With r2SCAN, we obtain for ThCr3Cs2O12 (space group No. 146) a volume of 17.3 Å³ per atom.
Calculations on LiNi2Sn (space group Fm-3m) with derived from the RPA on formation and cohesion (on PBEsol's orbitals) yield a formation energy per Li atom by the RPA of -1.20 eV.
With r2SCAN, we obtain for G-phase Co16Hf6Si7 a largest atomic moment of 1.13 μB, a magnetisation of 0.00 T, a size of the spin polarisation at Fermi level of 0.0 % and a lead of parallel spins over the best other order of -24 meV per magnetic atom.
Calculations on Cu2YSi2 (space group No. 139) with r2SCAN yield a computed band gap of 0.00 eV.
With HSE06+D3, we obtain for SnZrSe2S (space group No. 62) a net moment of 0.00 μB per atom.
Calculations on BeZrB (space group No. 194) with r2SCAN yield a shear modulus of 157 GPa and a Young's modulus of 364 GPa.
Calculations on Cd3Fe(SO4)4 (space group Pm) (element: Fe) with r2SCAN, calibrated yield an isomer shift of ⁵⁷Fe of 1.30 mm/s.
With r2SCAN+D4, we obtain for AlCdCl4 (space group No. 148) a net moment of 0.00 μB per atom.
With HSE06, we obtain for KSbSeS (space group No. 1) a computed band gap of 1.85 eV.
Calculations on BaNi2Ru2B4 (space group P-4) with PBE yield a bulk modulus of 171 GPa.
With PBE, we obtain for In4Pd5Tm (space group No. 166) a density of 10.42 g/cm³, an energy above competing phases of 6 meV/atom and a states at Fermi level of 0.36 per eV per atom.
With r2SCAN, we obtain for Lu5As3P (space group P4/nmm) (remark: the magnetic order is undecided) a net moment of 0.04 μB per atom.
In experiments on BaAl2Si2 (Pnma), the volume is 23.16 Å³/atom (298 K, diffraction). With r2SCAN+D3, we obtain for BaAl2Si2 (space group Pnma) a volume of 23.1 Å³ per atom.
With HSE06, we obtain for magnesium indium telluride (MgIn2Te4) (space group No. 121) a computed least direct gap of 1.52 eV.
Calculations on MnAgCl3 (space group No. 36) with r2SCAN+rVV10 yield an energy of formation of -1.20 eV per atom.
With r2SCAN, we obtain for CuAgB2S4 (space group No. 82) an energy of formation of -0.35 eV per atom.
Calculations on CdCuBS3 (space group No. 9) with HSEsol yield a computed least direct gap of 2.95 eV and a density of 4.64 g/cm³.
With r2SCAN, we obtain for Pt3Ni2Th (space group No. 191) a density of 15.64 g/cm³, an energy above competing phases of 27 meV/atom, a cohesive energy of 6.12 eV/atom and a states at Fermi level of 0.88 per eV per atom.
With r2SCAN+U, we obtain for NiRbO2 (space group No. 46) an energy of formation of -1.17 eV per atom.
Calculations on tetragonal lanthanum orthovanadate (temperature: 1200) with PET-MAD corrected by r2SCAN, by classical dynamics yield a mean linear thermal expansion from 300 K to 1200 K in dynamics under a potential corrected by DFT of 5.7 10⁻⁶/K.
Calculations on BiYNa2S4 (space group No. 5) with r2SCAN+rVV10 yield a net moment of 0.00 μB per atom.
With r2SCANh, we obtain for TlAg2PS4 (space group I-42m) an energy of formation of -0.39 eV per atom.
With r2SCAN+rVV10, we obtain for InZnLi3Ge2 (space group No. 160) a density of 4.85 g/cm³, an energy above competing phases of 18 meV/atom and a cohesive energy of 2.81 eV/atom.
With r2SCAN, we obtain for Ni4FeLu (space group No. 216) a largest atomic moment of 3.34 μB, a magnetisation of 0.68 T, a size of the spin polarisation at Fermi level of 76 % and a lead of parallel spins over the best other order of 164 meV per magnetic atom.
Calculations on caesium cadmium nitrite (CsCd(NO2)3) (space group No. 146) with PBE yield a density of 3.64 g/cm³, an energy above competing phases of 86 meV/atom and a cohesive energy of 3.94 eV/atom.
With r2SCAN+U+rVV10, we obtain for Co3CrI8 (space group C2/c) a density of 5.42 g/cm³ and an energy above competing phases of 21 meV/atom.
Calculations on LiAlC2N4 (space group No. 15) with r2SCAN+rVV10 yield a net moment of 0.00 μB per atom.
Calculations on Th2YbGdSi8 (space group No. 191) with r2SCAN yield a largest atomic moment of 7.05 μB, a magnetisation of 0.34 T, a size of the spin polarisation at Fermi level of 3 % and a lead of parallel spins over the best other order of 1.6 meV per magnetic atom.
In the lab, Eu2O3 (body-centred cubic, Ia-3) shows a density of 7.42 g/cm³. In the lab, Eu2O3 (monoclinic, C2/m) shows a cohesive energy of 5.69 eV per atom (atomization enthalpy at 298 K, thermochemical cycle). With r2SCAN+rVV10, we obtain for A-type europium sesquioxide a density of 8.26 g/cm³, an energy above competing phases of 7 meV/atom and a cohesive energy of 5.87 eV/atom.
Calculations on MnGe4Te5 (space group No. 8) with r2SCAN yield a computed least direct gap of 0.72 eV.
Calculations on BiPbZnY2 (space group No. 160) with r2SCAN yield an energy of formation of -0.70 eV per atom.
Calculations on trigonal dititanium carbide (space group No. 166) with r2SCAN yield an energy of formation of -0.73 eV per atom.